Calculated properties

HSE12 run on Hg₃ZnSe₂Te₂ (R3m) finished: volume = 30.6 Å³ per atom
HSE06 hybrid DFT run on MgCd₂S₃ (P3̄m1), +1.5% equibiaxial strain in (0001) finished: calculated band gap = 1.88 eV
PBEsol+D3(BJ) run on InSbS₃ (Cmc2₁), uniaxial strain ε = -1.2% along [010] finished: volume = 22.0 Å³ per atom
Tersoff (force field) run on silicon carbide (I2₁2₁2₁) (remark: doubtful: it relaxed to a cell whose proportions differ from the given one's by over 8%) finished: volume = 11.2 Å³ per atom [observed: SiC (24-layer polytype, R3m): volume = 10.37 Å³/atom (diffraction)]
PET-OMat-S (machine-learned potential) run on ScMoV₄ (F4̄3m) (remark: without LO-TO splitting) finished: highest zone-center phonon frequency = 312 cm⁻¹
r2SCAN meta-GGA run on scandium arsenate (P2₁/c) finished: bulk modulus = 207 GPa
HSEsol run on MgY₂HfO₆ (R3̄) finished: elastic constant C13 = 36.50 GPa, elastic constant C33 = 134.4 GPa, elastic constant C44 = 50.07 GPa, Poisson's ratio (Hill average) = 0.240, longitudinal speed of sound in a polycrystal = 5.825 km/s, transverse speed of sound in a polycrystal = 3.407 km/s
mBEEF run on Mn₂Fe₄Al₃In₃ (I4/mmm) (remark: doubtful: it includes the strain energy of another functional's geometry) finished: formation energy = -0.01 eV per atom
optB88-vdW run on LaHfAs (P4/nmm) finished: density of states within about 0.2 eV of the Fermi level = 0.753 states/eV per atom
HSE06 hybrid DFT run on barium antimonate (P4/mmm), +1% equibiaxial strain in (001) (remark: without LO-TO splitting) finished: highest zone-center phonon frequency = 940 cm⁻¹
HSE06 hybrid DFT run on niobium (Fddd), under an applied pressure of 9 GPa finished: density of states within about 0.2 eV of the Fermi level = 0.856 states/eV per atom, mean Fermi velocity = 6.705 10⁵ m/s
HSE06 hybrid DFT run on CsRbLi2BrCl3 (Cm) finished: calculated band gap = 5.75 eV
r2SCAN-L run on HfRhIrSn (F4̄3m) finished: formation energy = -0.67 eV per atom
r2SCAN meta-GGA run on Ba2InPO6 (Fm-3m), +2.25% biaxial strain in the (001) plane finished: calculated smallest direct gap = 0.864 eV
PET-OMat-S (machine-learned potential) run on Y₃AsTe₂ (P3̄m1), +1.5% equibiaxial strain in (0001), other strain components zero finished: lowest optical phonon at the zone centre (negative if imaginary) = 66.20 cm⁻¹
r2SCAN meta-GGA run on YTlGeCl₆ (P312), using the YTlGeBr₆ cell parameters (remark: without LO-TO splitting) finished: highest zone-center phonon frequency = 241 cm⁻¹
HSE06 hybrid DFT run on Be₈Se₇O (P3m1) finished: mean electron effective mass = 0.38 electron masses
PET-OMat-S (machine-learned potential) run on Y₃As₂Bi (P3̄m1), -0.8% equibiaxial strain in (0001) finished: energy relative to the unstrained cell = 1.063 meV/atom, mean in-plane stress, positive in tension = -0.789 GPa
HSE06 hybrid DFT run on AgBiO₂ (C2/m) finished: mean distance from the Ag site to its 2 nearest neighbours = 2.064 Å
HISS run on MgLaZn₂In (I4̄m2) finished: calculated band gap = 0.00 eV
HSE06 hybrid DFT run on Nb₂VW (Fm3̄m) finished: density of states within about 0.2 eV of the Fermi level = 1.048 states/eV per atom, mean Fermi velocity = 6.022 10⁵ m/s
r2SCAN meta-GGA run on Cr₂MoSi (Ama2) finished: volume = 12.4 Å³ per atom
r2SCAN+SOC run on Ta2Pb (I4/mmm) finished: density of states within about 0.2 eV of the Fermi level = 0.371 states/eV per atom, mean Fermi velocity = 4.831 10⁵ m/s
GGA-PBEsol run on MoWSi₂C₄ (P3m1) finished: formation energy = 0.19 eV per atom